DFT results

According to Boltzmann equation in r2SCAN+U, orthorhombic Cu2PtO3 (Cccm, No. 66) (temperature: 300) (remark: without scattering by spins) has a mean lattice thermal conductivity in r2SCAN+U at 300 K of 41.8 W/(m K), a lattice thermal conductivity in its worst direction at 300 K by the Boltzmann equation in r2SCAN+U of 31.91 W/(m K) and a ratio of the best direction's lattice thermal conductivity to the worst's at 300 K by the Boltzmann equation in r2SCAN+U of 1.49.
According to Boltzmann equation in r2SCAN+U, NiCr2O7 (P21/c) (temperature: 300) (remark: without scattering by spins) has a mean lattice thermal conductivity in r2SCAN+U at 300 K of 3.05 W/(m K), a lattice thermal conductivity in its worst direction at 300 K by the Boltzmann equation in r2SCAN+U of 2.41 W/(m K) and a ratio of the best direction's lattice thermal conductivity to the worst's at 300 K by the Boltzmann equation in r2SCAN+U of 1.59.
At the Boltzmann equation in r2SCAN+U level, Mg4VO5 (I4/m) (temperature: 300) (remark: without scattering by spins) shows a mean lattice thermal conductivity in r2SCAN+U at 300 K of 33.3 W/(m K), a lattice thermal conductivity in its worst direction at 300 K by the Boltzmann equation in r2SCAN+U of 32.97 W/(m K) and a ratio of the best direction's lattice thermal conductivity to the worst's at 300 K by the Boltzmann equation in r2SCAN+U of 1.03.
According to Boltzmann equation in r2SCAN+U, orthorhombic MoO(OH) (Pmn2_1, No. 31) (temperature: 300) (remark: without scattering by spins) has a mean lattice thermal conductivity in r2SCAN+U at 300 K of 36.3 W/(m K), a lattice thermal conductivity in its worst direction at 300 K by the Boltzmann equation in r2SCAN+U of 34.38 W/(m K) and a ratio of the best direction's lattice thermal conductivity to the worst's at 300 K by the Boltzmann equation in r2SCAN+U of 1.12.
At the Boltzmann equation in r2SCAN+U level, monoclinic Cu2HfTa2WO11 (C2/c, No. 15) (temperature: 300) shows a mean lattice thermal conductivity in r2SCAN+U at 300 K of 2.56 W/(m K), a lattice thermal conductivity in its worst direction at 300 K by the Boltzmann equation in r2SCAN+U of 2.16 W/(m K), a ratio of the best direction's lattice thermal conductivity to the worst's at 300 K by the Boltzmann equation in r2SCAN+U of 1.48, a mean width of the phonons, as a share of their frequency, in r2SCAN+U at 300 K of 2.6 % and a share of the lattice thermal conductivity that is tunnelling between modes at 300 K by the Boltzmann equation in r2SCAN+U of 21.30 %.
At the Boltzmann equation in r2SCAN+U level, monoclinic Hf2V2O9 (C2/m, No. 12) (temperature: 300) shows a mean lattice thermal conductivity in r2SCAN+U at 300 K of 4.60 W/(m K), a lattice thermal conductivity in its worst direction at 300 K by the Boltzmann equation in r2SCAN+U of 4.51 W/(m K), a ratio of the best direction's lattice thermal conductivity to the worst's at 300 K by the Boltzmann equation in r2SCAN+U of 1.05, a mean width of the phonons, as a share of their frequency, in r2SCAN+U at 300 K of 2.8 % and a share of the lattice thermal conductivity that is tunnelling between modes at 300 K by the Boltzmann equation in r2SCAN+U of 8.50 %.
According to Boltzmann equation in r2SCAN+U, orthorhombic CuPtO2 (Pmna, No. 53) (temperature: 300) (remark: without scattering by spins) has a mean lattice thermal conductivity in r2SCAN+U at 300 K of 51.4 W/(m K), a lattice thermal conductivity in its worst direction at 300 K by the Boltzmann equation in r2SCAN+U of 41.90 W/(m K) and a ratio of the best direction's lattice thermal conductivity to the worst's at 300 K by the Boltzmann equation in r2SCAN+U of 1.36.
According to Boltzmann equation in r2SCAN+U, trirutile Ta2VO6 (temperature: 300) (remark: without scattering by spins) has a mean lattice thermal conductivity in r2SCAN+U at 300 K of 9.70 W/(m K), a lattice thermal conductivity in its worst direction at 300 K by the Boltzmann equation in r2SCAN+U of 8.93 W/(m K) and a ratio of the best direction's lattice thermal conductivity to the worst's at 300 K by the Boltzmann equation in r2SCAN+U of 1.13.
At the Boltzmann equation in r2SCAN+U level, rhombohedral NiGe(BO3)2 (R-3, No. 148) (temperature: 300) (remark: without scattering by spins) shows a mean lattice thermal conductivity in r2SCAN+U at 300 K of 21.2 W/(m K), a lattice thermal conductivity in its worst direction at 300 K by the Boltzmann equation in r2SCAN+U of 17.07 W/(m K) and a ratio of the best direction's lattice thermal conductivity to the worst's at 300 K by the Boltzmann equation in r2SCAN+U of 1.36.
According to Boltzmann equation in r2SCAN+U, vanadium(IV) oxide(M1) (temperature: 300) (remark: without scattering by spins) has a mean lattice thermal conductivity in r2SCAN+U at 300 K of 5.66 W/(m K), a lattice thermal conductivity in its worst direction at 300 K by the Boltzmann equation in r2SCAN+U of 5.24 W/(m K) and a ratio of the best direction's lattice thermal conductivity to the worst's at 300 K by the Boltzmann equation in r2SCAN+U of 1.20. Measurements on it find a thermal conductivity of 3.5 W/(m K) (polycrystal, 99% dense, 295 K, laser flash).
At the Boltzmann equation in r2SCAN+U level, tetragonal Cu2SiO4 (I4_1/amd, No. 141) (temperature: 300) (remark: without scattering by spins) shows a mean lattice thermal conductivity in r2SCAN+U at 300 K of 19.4 W/(m K), a lattice thermal conductivity in its worst direction at 300 K by the Boltzmann equation in r2SCAN+U of 5.83 W/(m K) and a ratio of the best direction's lattice thermal conductivity to the worst's at 300 K by the Boltzmann equation in r2SCAN+U of 4.49.
According to Boltzmann equation in r2SCAN+U, orthorhombic Nd2CuSbO7 (Imma, No. 74) (temperature: 300) (remark: without scattering by spins) has a mean lattice thermal conductivity in r2SCAN+U at 300 K of 3.80 W/(m K), a lattice thermal conductivity in its worst direction at 300 K by the Boltzmann equation in r2SCAN+U of 3.74 W/(m K) and a ratio of the best direction's lattice thermal conductivity to the worst's at 300 K by the Boltzmann equation in r2SCAN+U of 1.07.
According to Boltzmann equation in r2SCAN+U, Sr2W2O7 (C2/c) (temperature: 300) (remark: without scattering by spins) has a mean lattice thermal conductivity in r2SCAN+U at 300 K of 1.81 W/(m K), a lattice thermal conductivity in its worst direction at 300 K by the Boltzmann equation in r2SCAN+U of 1.51 W/(m K) and a ratio of the best direction's lattice thermal conductivity to the worst's at 300 K by the Boltzmann equation in r2SCAN+U of 1.36.
According to Boltzmann equation in r2SCAN+U, monoclinic Ba7Ca2Mn5O20 (C2, No. 5) (temperature: 300) (remark: without scattering by spins) has a mean lattice thermal conductivity in r2SCAN+U at 300 K of 0.81 W/(m K), a lattice thermal conductivity in its worst direction at 300 K by the Boltzmann equation in r2SCAN+U of 0.65 W/(m K) and a ratio of the best direction's lattice thermal conductivity to the worst's at 300 K by the Boltzmann equation in r2SCAN+U of 1.40.
At the Boltzmann equation in r2SCAN+U level, NiB4O7 (Cmcm) (temperature: 300) (remark: without scattering by spins) shows a mean lattice thermal conductivity in r2SCAN+U at 300 K of 36.6 W/(m K), a lattice thermal conductivity in its worst direction at 300 K by the Boltzmann equation in r2SCAN+U of 33.42 W/(m K) and a ratio of the best direction's lattice thermal conductivity to the worst's at 300 K by the Boltzmann equation in r2SCAN+U of 1.16.
According to Boltzmann equation in r2SCAN+U, tetragonal Ge2VO6 (P4_2/mnm, No. 136) (temperature: 300) (remark: without scattering by spins) has a mean lattice thermal conductivity in r2SCAN+U at 300 K of 27.1 W/(m K), a lattice thermal conductivity in its worst direction at 300 K by the Boltzmann equation in r2SCAN+U of 23.83 W/(m K) and a ratio of the best direction's lattice thermal conductivity to the worst's at 300 K by the Boltzmann equation in r2SCAN+U of 1.41.
At the Boltzmann equation in r2SCAN+U level, rhombohedral AlMo(BO3)2 (R-3, No. 148) (temperature: 300) (remark: without scattering by spins) shows a mean lattice thermal conductivity in r2SCAN+U at 300 K of 32.7 W/(m K), a lattice thermal conductivity in its worst direction at 300 K by the Boltzmann equation in r2SCAN+U of 27.10 W/(m K) and a ratio of the best direction's lattice thermal conductivity to the worst's at 300 K by the Boltzmann equation in r2SCAN+U of 1.31.
At the Boltzmann equation in r2SCAN+U level, triclinic Hf3V4O16 (P-1, No. 2) (temperature: 300) shows a mean lattice thermal conductivity in r2SCAN+U at 300 K of 2.45 W/(m K), a lattice thermal conductivity in its worst direction at 300 K by the Boltzmann equation in r2SCAN+U of 2.24 W/(m K), a ratio of the best direction's lattice thermal conductivity to the worst's at 300 K by the Boltzmann equation in r2SCAN+U of 1.19, a mean width of the phonons, as a share of their frequency, in r2SCAN+U at 300 K of 2.5 % and a share of the lattice thermal conductivity that is tunnelling between modes at 300 K by the Boltzmann equation in r2SCAN+U of 27.47 %.
According to Boltzmann equation in r2SCAN+U, CuPdO2 (I4122) (temperature: 300) (remark: without scattering by spins) has a mean lattice thermal conductivity in r2SCAN+U at 300 K of 60.7 W/(m K), a lattice thermal conductivity in its worst direction at 300 K by the Boltzmann equation in r2SCAN+U of 58.29 W/(m K) and a ratio of the best direction's lattice thermal conductivity to the worst's at 300 K by the Boltzmann equation in r2SCAN+U of 1.06.
According to Boltzmann equation in r2SCAN+U, MgNiO2 (R-3m) (temperature: 300) (remark: without scattering by spins) has a mean lattice thermal conductivity in r2SCAN+U at 300 K of 25.1 W/(m K), a lattice thermal conductivity in its worst direction at 300 K by the Boltzmann equation in r2SCAN+U of 21.80 W/(m K) and a ratio of the best direction's lattice thermal conductivity to the worst's at 300 K by the Boltzmann equation in r2SCAN+U of 1.23.
According to Boltzmann equation in r2SCAN+U, CsNiO2 (C2/m) (temperature: 300) (remark: without scattering by spins) has a mean lattice thermal conductivity in r2SCAN+U at 300 K of 4.51 W/(m K), a lattice thermal conductivity in its worst direction at 300 K by the Boltzmann equation in r2SCAN+U of 0.89 W/(m K) and a ratio of the best direction's lattice thermal conductivity to the worst's at 300 K by the Boltzmann equation in r2SCAN+U of 13.04.
At the Boltzmann equation in r2SCAN+U level, cubic MgCoMo4O8 (F-43m, No. 216) (temperature: 300) (remark: without scattering by spins) shows a mean lattice thermal conductivity in r2SCAN+U at 300 K of 21.4 W/(m K), a lattice thermal conductivity in its worst direction at 300 K by the Boltzmann equation in r2SCAN+U of 21.41 W/(m K) and a ratio of the best direction's lattice thermal conductivity to the worst's at 300 K by the Boltzmann equation in r2SCAN+U of 1.00.
According to Boltzmann equation in r2SCAN+U, delafossite copper(I) ferrite (temperature: 300) (remark: without scattering by spins) has a mean lattice thermal conductivity in r2SCAN+U at 300 K of 22.6 W/(m K), a lattice thermal conductivity in its worst direction at 300 K by the Boltzmann equation in r2SCAN+U of 16.97 W/(m K) and a ratio of the best direction's lattice thermal conductivity to the worst's at 300 K by the Boltzmann equation in r2SCAN+U of 2.00. When it is measured, the thermal conductivity is 6 W/(m K) (304 K).
At the Boltzmann equation in r2SCAN+U level, Ba6Ni5O15 (R32) (temperature: 300) (remark: without scattering by spins) shows a mean lattice thermal conductivity in r2SCAN+U at 300 K of 2.12 W/(m K), a lattice thermal conductivity in its worst direction at 300 K by the Boltzmann equation in r2SCAN+U of 1.90 W/(m K) and a ratio of the best direction's lattice thermal conductivity to the worst's at 300 K by the Boltzmann equation in r2SCAN+U of 1.34.